Computed values

Formula & Space group & Theory & Result & observed \\
\hline
thiogallate-type cadmium aluminum sulfide & - & DD-RSH-CAM with spin-orbit coupling & calculated band gap 4.7 eV & band gap = 3.82 eV (single crystal, 295 K, transmittance and reflectance) \\
lithium cobalt hydride (Li$_{2}$CoH$_{7}$) & Fmm2, orthorhombic & DFT (r2SCAN) & net magnetic moment μ 0.0 Bohr magnetons per atom & - \\
Mg$_{2}$NBr & R$\bar{3}$m, rhombohedral & r2SCAN+rVV10 & mean atomic volume 15 A^3/atom & - \\
mercury oxide (Hg$_{3}$O$_{2}$) & P$\bar{1}$, triclinic & DFT (PBEsol) & density 11.77 g/cm³ & - \\
UMn2N & P4/nmm & r2SCAN+rVV10 & density 10.01 g/cm³; E$_{hull}$ (compound itself excluded from the hull) 111 meV atom⁻¹; atomisation energy per atom 5.10 eV/atom; D(E$_{F}$) 0.69 per eV per atom & - \\
barium iridium tantalum selenide (Ba$_{2}$IrTaSe$_{6}$) & R$\bar{3}$, rhombohedral & r2SCAN+rVV10 & mean atomic volume 25 A^3/atom & - \\
ThU2Se3S3 & P-62m & DFT (r2SCAN) & mean atomic volume 23 A^3/atom & - \\
Pd$_{3}$Tl$_{2}$TeS & R3m, rhombohedral & DFT (r2SCAN) & formation enthalpy -0.4 eV/atom & - \\
normal spinel magnesium orthostannate & - & DFT (r2SCAN) & density 4.88 g/cm³; E$_{hull}$ (compound itself excluded from the hull) 37 meV atom⁻¹; atomisation energy per atom 5.05 eV/atom & density = 4.74 g/cm³ \\
rubidium chromium titanium chloride (Rb$_{2}$CrTiCl$_{6}$) & C2, monoclinic & r2SCAN+U+rVV10 & density 3.08 g/cm³; E$_{hull}$ (compound itself excluded from the hull) 5 meV atom⁻¹ & - \\
beryllium aluminum sulfide (BeAl$_{2}$S$_{4}$) & Fd$\bar{3}$m, cubic & r2SCAN+rVV10 & formation enthalpy -1.2 eV/atom & - \\
intermetallic Os$_{2}$TaIn & Fm$\bar{3}$m, cubic & DFT (r2SCAN) & K$_{0}$ 269 GPa & - \\
intermetallic CoRhPdZn & F$\bar{4}$3m, cubic & DFT (r2SCAN) & density 10.29 g/cm³; E$_{hull}$ (compound itself excluded from the hull) 94 meV atom⁻¹; atomisation energy per atom 4.15 eV/atom; D(E$_{F}$) 0.60 per eV per atom & - \\
titanous chloride & P$\bar{1}$, triclinic & rev-vdW-DF2 & mean atomic volume 23 A^3/atom & TiCl3 (R-3): volume = 24.04 Å³/atom (diffraction) \\
lutetium copper manganese oxide (Lu$_{2}$CuMnO$_{5}$) & Pmn2$_{1}$, orthorhombic & DFT (r2SCAN) & density 7.76 g/cm³; E$_{hull}$ (compound itself excluded from the hull) 48 meV atom⁻¹; atomisation energy per atom 6.15 eV/atom & - \\
ordered MnSe$_{0.25}$S$_{0.75}$ & P$\bar{4}$3m, cubic & DFT (r2SCAN) & density 3.71 g/cm³; E$_{hull}$ (compound itself excluded from the hull) 4 meV atom⁻¹; atomisation energy per atom 4.11 eV/atom & - \\